DFT results

| Compound | Symmetry | System | Method | Average volume per atom [A^3/atom] | measured |
|---|---|---|---|---|---|
| SnFBr | P4/nmm, no. 129 | - | r²SCAN | 22 | - |
| NiCu5Sn2 | Amm2 | - | GGA-PBEsol | 14 | - |
| MgTl<sub>2</sub>SiSe<sub>4</sub> | I-42m, no. 121 | - | GGA-PBEsol | 26 | - |
| MgSiAsP | I2<sub>1</sub>2<sub>1</sub>2<sub>1</sub>, no. 24 | - | r²SCAN | 22 | - |
| LaYCd<sub>2</sub> | Fm-3m, no. 225 | - | PET-OMat-S (machine-learned potential) | 29 | - |
| LiSiNO | R3m, no. 160 | - | r²SCAN | 9 | - |
| BaRu<sub>2</sub>BP | I4mm, no. 107 | - | GGA-PBEsol | 18 | - |
| ScSe | F-43m | - | MS-PBEl | 28 | ScSe (Fm-3m): volume = 20.09 Å³/atom (diffraction) |
| Cr3Si | Fm-3m | -1.6% uniaxial strain along [001] | GGA-PBEsol | 11 | unstrained Cr3Si (Pm-3n): volume = 11.81 Å³/atom (diffraction) |
| BaMgH2O2At2 | Cm | - | GGA-PBEsol | 23 | - |
| In5AlSb4As2 | P3m1 | - | r²SCAN | 32 | - |
| Mg<sub>2</sub>HgZn<sub>5</sub>Se<sub>8</sub> | P3m1, no. 156 | - | SG4 | 24 | - |
| ZrRu<sub>2</sub>Si | Fm-3m, no. 225 | - | r²SCAN | 15 | - |
| 27R-silicon carbide | - | +1.5% strain applied along the [1-100] axis | r²SCAN | 10 | unstrained SiC (27-layer polytype, R3m): volume = 10.34 Å³/atom (diffraction) |
| Hf3BN2 | Immm | -1.5% biaxial strain in the (001) plane | r2SCAN+rVV10 | 12 | - |
| CdTiTeO6 | P312 | - | DFT-LDA | 12 | - |